DFT results

1. rhombohedral Zn₂Ti₃O₈ (#166), (0001) face, thickness t = 14.1 Å: DFT-PBEsol conduction band minimum below the vacuum level 4.36 eV
2. cubic ordered TlBr₀.₇₅Cl₀.₂₅ (#221): PW91 average volume per atom 36.6 Å³/atom
3. MoNiSi (F-43m), (110) surface, 9.9 Å film: DFT-PBE electronic DOS in a window of about ±0.2 eV centered on the Fermi energy 1.092 states/eV per atom, near-EF spin polarization 42.67 %, highest spin moment of any atom 0.883 μ_B
4. InGaSSe (P-6m2), neutral S vacancy, 32-atom cell: PBE+D3(BJ) average outward relaxation of the first-neighbor shell around the defect -0.242 angstrom, largest host-atom relaxation distance 0.243 angstrom
5. In4GaP2As3 (R3m), (11-20) surface, 4.2 Å film: PBE+D3 calculated Eg (direct) 1.799 eV
6. Sn2S2SeTe (P3m1), neutral Sn vacancy (next to 3 S and 3 Se), 24-atom cell, from the pure elements: MACE-MPA-0 (machine-learned potential) (remark: doubtful: it includes the strain energy of another functional's geometry) energy of formation 2.95 eV
7. PdSbTe (P213), (001) surface, 13.3 Å film: DFT (LDA) (remark: doubtful: it includes the strain energy of another functional's geometry) E_surf 0.72 J/m²
8. rhombohedral ordered CdS₀.₅Se₀.₅ (#160), (112̄0) face, thickness t = 6.3 Å: rev-vdW-DF2 (remark: doubtful: it includes the strain energy of another functional's geometry) E_surf 0.48 J/m²
9. monoclinic ordered Ga₁.₅Al₀.₅O₃ (#8): DFT (r2SCAN) calculated largest spacing between adjacent energy levels near the Fermi level 3.409 eV, calculated HOMO-LUMO gap 3.409 eV; vs observed: Ga1.5Al0.5O3 (alloy, monoclinic beta, C2/m): band gap 5.15 eV (film, XPS energy loss onset)
10. pyrite-type platinum diantimonide (#205), neutral vacant platinum site, in the antimony-rich limit, using a cell of 24 atoms: DFT (r2SCAN) energy of formation 2.12 eV
11. tetragonal SrAuSi₃ (#107), neutral antisite silicon on the gold sublattice, supercell size: 25 atoms: DFT-PBE electronic DOS in a window of about ±0.4 eV centered on the Fermi energy 0.260 states/eV per atom
12. monoclinic CsGeBr₂I (#6), neutral antisite bromine on the iodine sublattice, 30 atoms per supercell, pure elements as reference: DFT-PBE (remark: doubtful: it includes the strain energy of another functional's geometry) energy of formation -0.62 eV
13. rhombohedral B₆N₅P (#146), substitutional oxygen impurity at the nitrogen site (site 2 of 3), on 1 of 20 sublattice sites: DFT (LDA) net magnetic moment of the simulation cell (spin only) 1 μ_B, highest spin moment of any atom 0.192 μ_B
14. monoclinic WMo₃Te₇S (#6): PBE+D3(BJ) calculated electronic band gap 0.00 eV
15. SiGe (Cmc21): GFN1-xTB (tight binding) average volume per atom 23.2 Å³/atom
16. tetragonal ordered AlAs₀.₅P₀.₅ (#115), substitutional germanium impurity at the aluminum site, on 1 of 16 sublattice sites: DFT-PBE substitutional energy 1.89 eV
17. InAlAsSb (P3m1), neutral Sb-on-Al antisite, 36-atom cell: DFT-PBEsol electronic DOS in a window of about ±0.4 eV centered on the Fermi energy 0.076 states/eV per atom
18. InGa2AlO6 (R3), Si substituting for Ga (site 2 of 2), 1 in 8: DFT (r2SCAN) calculated largest spacing between adjacent energy levels near the Fermi level 2.868 eV, calculated HOMO-LUMO gap 0.000 eV
19. hexagonal BaSrMn₂O₆ (#187): DFT-PBEsol (remark: not the ground state) highest spin moment of any atom 2.683 μ_B
20. Sc₂SnO₅, (001) thin film, thickness t ≈ 10 Å (ordered-cell indices): DFT-PBE calculated Eg (direct) 3.539 eV
21. B3 zinc monoxide, (110) face, thickness t = 9.7 Å: PBE0@PBE calculated Eg (direct) 3.521 eV; vs observed: bulk ZnO (zinc blende, F-43m): band gap 3.27 eV
22. trigonal WTiN₂ (#164), (101̄0) face, thickness t = 9.9 Å: DFT-PBE E_surf 1.13 J/m²
23. monoclinic BiSbSe₂Te (#10): PBE+D3(BJ) electron effective mass 0.11 mₑ
24. tetragonal TiIrO₄ (#119), neutral antisite titanium on the iridium sublattice, supercell size: 30 atoms: DFT-PBE (remark: doubtful) electronic DOS in a window of about ±0.4 eV centered on the Fermi energy 0.381 states/eV per atom